First-principles data

formula, space group, system, theory, result, experimental value
PbZrP2O8, "P-3m1, #164", -, HSE06 hybrid DFT, lowest q = 0 optical phonon frequency ν_opt (minus sign if imaginary) -75.03 cm⁻¹, -
ZnCd2C3N6, "C2/m, #12", "(010) biaxial strain, ε = -1%", DFT (PBEsol), lowest q = 0 optical phonon frequency ν_opt (minus sign if imaginary) 85.65 cm⁻¹; average ε∞ 4.772; static refractive index n(0) averaged over directions 2.184, -
TaS, "R-3m, #166", -, DFT (PBEsol), lowest q = 0 optical phonon frequency ν_opt (minus sign if imaginary) 130.2 cm⁻¹, -
CuAl2AsS2, "I-4m2, #119", -, r2SCAN meta-GGA, lowest q = 0 optical phonon frequency ν_opt (minus sign if imaginary) 80.42 cm⁻¹, -
Li2AlGaSe4, "I-4, #82", -, DFT (PBEsol), lowest q = 0 optical phonon frequency ν_opt (minus sign if imaginary) 69.30 cm⁻¹; average ε∞ 5.550; static refractive index n(0) averaged over directions 2.356; optical birefringence (extraordinary minus ordinary) 0.075, -
BaCrF6, R-3m, -, MACE-MPA-0 (machine-learned potential), lowest q = 0 optical phonon frequency ν_opt (minus sign if imaginary) 43.15 cm⁻¹, -
MgZn2Se3, "P63mc, #186", -, DFT (PBEsol), "lowest q = 0 optical phonon frequency ν_opt (minus sign if imaginary) 25.13 cm⁻¹; average ε∞ 6.395; Tr(κL)/3 at 300 K 10.41 W/mK; κL (⊥ c, 300 K) 11.63 W/mK; isotropic average of the lattice thermal conductivity tensor at 300 K in the absence of isotopic disorder 10.87 W/mK; static refractive index n(0) averaged over directions 2.529", "MgZn2Se3 (alloy, P63mc): thermal conductivity = 2.287 W/(m K) (295 K, photopyroelectric calorimetry)"
TiMo2Al2, P4/mbm, -, HSE06 hybrid DFT, lowest q = 0 optical phonon frequency ν_opt (minus sign if imaginary) -43.09 cm⁻¹, -
BaMgCd, "P-6m2, #187", same cell size and shape as BaMgAg, PET-OMAD-S (machine-learned potential), lowest q = 0 optical phonon frequency ν_opt (minus sign if imaginary) 72.42 cm⁻¹, -
Cs4AuHCl2, P2/m, +0.5% uniaxial strain along [010], PET-MAD-S 1.6 (machine-learned potential), lowest q = 0 optical phonon frequency ν_opt (minus sign if imaginary) 25.00 cm⁻¹, -
MgHg3Te4, "P-4m2, #115", -, N12, lowest q = 0 optical phonon frequency ν_opt (minus sign if imaginary) 21.43 cm⁻¹, -
D03 Cu3Al, -, [001] axis strained uniaxially by -1%, PET-OMAD-S (machine-learned potential), lowest q = 0 optical phonon frequency ν_opt (minus sign if imaginary) 152.6 cm⁻¹, -